delafossite AgAlO2 in R-3m, +1.5% biaxial strain in the (10-10) plane by LC-ωPBE => calculated bandgap 8.1 eV; vs experiment: unstrained AgAlO2 (3-layer polytype, R-3m): band gap = 3.2 eV (powder, diffuse reflectance)
tetragonal perovskite SrRuO3 in I4/mcm, +1% uniaxial strain along [001] by PBEsol => calculated bandgap 0.0 eV; vs experiment: unstrained SrRuO3 (Pnma): band gap = 0 eV (a metal, no gap)
Ga2AlSbAs2 in C222 by HISS => calculated bandgap 0.0 eV
YbRu2P2 in I4/mmm by HSE06 => calculated bandgap 0.0 eV
Sc2NbGaC in P4/mmm by PBEsol+DMFT => calculated bandgap 0.0 eV
MoRuIrO6 in P3m1, -1% biaxial strain in the (0001) plane by HSE06 => calculated bandgap 0.0 eV
Sr2CrNbO6 in C2/m by r2SCAN+rVV10 (remark: not the ground state) => calculated bandgap 1.6 eV; vs experiment: Sr2CrNbO6 (Fm-3m): band gap = 2.36 eV (diffuse reflectance)
Pt3Zn in P4/mmm by BEEF-vdW => calculated bandgap 0.0 eV
Si2CN4 in Aea2, +1.5% shear strain between [001] and [100] by HSE06 => calculated bandgap 5.8 eV
ScCl3 in Pm-3m by HSE06 => calculated bandgap 4.1 eV
Mg2MnHgTe4 in P3m1, on the lattice of Mg2CdHgTe4 by M11 => calculated bandgap 5.3 eV
SbSBr in C2/m, at 2 GPa by DD-r2SCANH => calculated bandgap 2.3 eV; vs experiment: SbSBr (Pnma) at ambient pressure: optical gap = 2.2 eV (approximate, light absorption)
monoclinic LiMnO2 in C2/m by HSE06 (remark: not the ground state) => calculated bandgap 3.2 eV
Mg2HgCd3S3Te3 in P31m by LDA => calculated bandgap 0.2 eV
Ba3STe2 in P-3m1 by ωB97X => calculated bandgap 6.6 eV
In3AlSb2As2 in R3m, -1.2% biaxial strain in the (0001) plane by LDA => calculated bandgap 0.0 eV